DFT results

Within HSE, SrAlTh2TaO9 (P2_1, #4) is found to have a calculated Eg of 5.54 eV. NaCaI3 (R3c, #161) was studied in DD-r2SCANH with spin-orbit coupling, where its calculated Eg equals 6.05 eV. Within HSE, TlBiO2 (Pm, #6) is found to have a calculated Eg of 1.73 eV. Within HSE, BeSnTe2 (P3m1, #156) is found to have a calculated Eg of 0.22 eV. Al6TeO12 (R-3, #148) was studied in HSE, where its calculated Eg equals 5.09 eV. Cd4SeS3 (Pmn2_1, #31) was studied in HSE, where its calculated Eg equals 2.00 eV. Within HSE, CaBi2O4 (C2/m, #12) is found to have a calculated Eg of 3.82 eV. ZnWN2 (P6_3/mmc, #194) was studied in r²SCAN, where its calculated Eg equals 0.50 eV. Within HSE, HgTe2 (P3_221, #154) is found to have a calculated Eg of 1.39 eV. Within TASK, NaSiAsS (Amm2, #38) is found to have a calculated Eg of 0.00 eV. Within an optimally tuned hybrid with spin-orbit coupling, gamma-bismuth triborate is found to have a calculated Eg of 5.39 eV. Experiment gives BiB3O6 (C2) a band gap of 4.55 eV (single crystal). TlTaO3 (C2/m) was studied in r²SCAN, where its calculated Eg equals 3.01 eV. Within r2SCAN+rVV10, Cs4OAt2 (Pbam) is found to have a calculated Eg of 1.78 eV. Within DD-r2SCANH with spin-orbit coupling, BaMg2BiSb (P3m1, #156) is found to have a calculated Eg of 1.02 eV. Within HSE, K3AlO3 (C2/m, #12) is found to have a calculated Eg of 4.60 eV. Bi2VTe4 (R-3m, #166) was studied in HSE, where its calculated Eg equals 1.15 eV. Within DD-r2SCANH with spin-orbit coupling, AgCuHgZnBr6 (C2, #5) is found to have a calculated Eg of 2.56 eV. Tl2SnSe2 (R-3m, #166) was studied in HSE, where its calculated Eg equals 0.00 eV. ZnSb2Se (R3m, #160) was studied in HSE, where its calculated Eg equals 0.63 eV. ZnPdIn2Te4 (I-42m, #121) was studied in HSE (remark: without spin-orbit coupling), where its calculated Eg equals 0.08 eV. Within HSE, LiHoMgWN4 (Pc, #7) (remark: 4f levels left out) is found to have a calculated Eg of 3.80 eV. Within r2SCAN+rVV10, K3W2O7 (I4/mmm, #139) is found to have a calculated Eg of 0.00 eV. Within HSE, lead carbonate (PbCO3) (R32, #155) is found to have a calculated Eg of 4.48 eV. In the lab, PbCO3 (Pnma) shows a band gap of 4.4 eV. MoB2 (R-3m) was studied in GGA-PBEsol, where its calculated Eg equals 0.00 eV. Experimentally, MoB2 (hexagonal, P6/mmm) has a band gap of 0 eV (metallic, no gap).